Simulation summary

compound	space group	case	method	remark	result	lab value
ZrTiO4	C2/m	+0.75% biaxial strain in the (010) plane	DFT (r2SCAN)	without LO-TO splitting	highest Γ-point phonon frequency 839 cm-1	unstrained ZrTiO4 (zirconium titanate, Zr/Ti disordered, Pbcn): highest zone-centre phonon 790 cm⁻¹ (powder, Raman spectroscopy)
Tc2Al	I4/mmm	-	DFT (PBEsol)	-	lowest zone-center optical phonon frequency (negative if imaginary) 269.2 cm-1	-
Mn6Pt5Cu	Pmmm	(010)-plane biaxial strain: -1.6%	DFT (PBE)	-	volume 15 Å³/atom	-
BaPbSn2O6	Amm2	(001)-plane biaxial strain: +1.6%	GW (G0W0 from PBE)	-	computed E_g 1.3 eV	-
HfSi3C2Ge2	Cm	-	DFT (PBEsol)	-	Hf-site bond distance averaged over the first neighbor shell 2.375 Å	-
Pb2SSe	P4/mmm	uniaxial strain ∥ [001]: -2%	LAK	-	volume 29 Å³/atom	-
MgHg2PAs	P3m1	-	TPSS	-	E_f 0.0 eV per atom	-
GeSi4	R-3m	(0001)-plane biaxial strain: -1%	GFN1-xTB (tight binding)	-	energy relative to the unstrained structure 2.480 meV per atom; average in-plane normal stress (+ tensile, − compressive) -1.805 GPa	-
In3AlO6	R32	R3-ordered, unlike-pair fraction 38%	MACE-MPA-0 (machine-learned potential)	-	bulk modulus K 170 GPa	-
fcc palladium	-	-	DFT (PBE)	-	DOS near E_F (about ±0.2 eV) 2.113 states/eV per atom; average electron speed at the Fermi level 2.925 10⁵ m/s	-
cubic Laves phase Be2Ti	-	at 9 GPa	DFT (r2SCAN)	-	bulk modulus K 158 GPa	-
In2AuSb3	P-3m1	-	DFT (PBEsol)	-	density 8.438 g cm⁻³; average nearest-neighbor distance ⟨d_NN⟩ 2.886 Å; lattice parameter along the a axis 4.213 Å; lattice constant c 10.14 Å; mean bond length between the Au site and its 6 nearest neighbours 2.794 Å	-
TiSn3S8	-	2D form, keeping the ZrSn3S8 lattice	DFT (r2SCAN)	-	harmonic mean of the directional hole effective masses 0.371 m_0	-
NiCoF2Cl2	Cmmm	-	rSCAN	-	highest spin moment of any atom 2.693 Bohr magnetons	-
AuCrTe2	P-3m1	(11-20)-plane biaxial strain: +2%	LAK	-	magnetic moment per atom 0.8 μ_B/atom	-
ZrPtS2Se2	P3m1	+1.5% shear strain between [0001] and [1-100]	PBE+D3(BJ)	-	energy relative to the unstrained structure 0.151 meV per atom; shearing stress 0.143 GPa	-
CuBiTe2	P3m1	-	DFT (PBE)	-	DOS near E_F (about ±0.2 eV) 0.326 states/eV per atom	-
SrCaZr2O6	P4/mmm	-	HSE06@PBE	-	computed lowest direct bandgap 5.240 eV	-
Al2NP	P3m1	-	RPBE+D3	-	E_f -0.6 eV per atom	-
Cs2V4O9	P42/m	-	PBE+U	-	lattice parameter along the a axis 5.853 Å; lattice constant c 15.61 Å	a = 5.727, c = 15.052 Å (X-ray diffraction)
HfWO5	Amm2	-	DFT (LDA)	-	volume 14 Å³/atom	-
L12 Ni3Fe	-	(001)-plane biaxial strain: +3%	LAK	-	DOS near E_F (about ±0.2 eV) 0.524 states/eV per atom; spin polarisation of the electronic states near the Fermi level -49.79 %; highest spin moment of any atom 3.345 Bohr magnetons; energy relative to the unstrained structure 13.98 meV per atom; average in-plane normal stress (+ tensile, − compressive) 6.105 GPa	unstrained Fe0.25Ni0.75 (Pm-3m): ordered moment 3.1 μB (single crystal, for Fe, 300 K, atomically ordered, neutron scattering)
In2GeGa2Te5	R3m	-1.5% (0001) biaxial strain, out-of-plane dimension fixed	DFT (PBEsol)	-	average nearest-neighbor distance ⟨d_NN⟩ 2.935 Å; d_min(Te–first shell) 2.861 Å; longest Te bond length in the first coordination shell 3.055 Å	-
Ta2WMoSe8	Pmm2	(010)-plane biaxial strain: +3.6%	DFT (LDA)	-	energy relative to the unstrained structure 31.08 meV per atom; average in-plane normal stress (+ tensile, − compressive) 6.630 GPa	-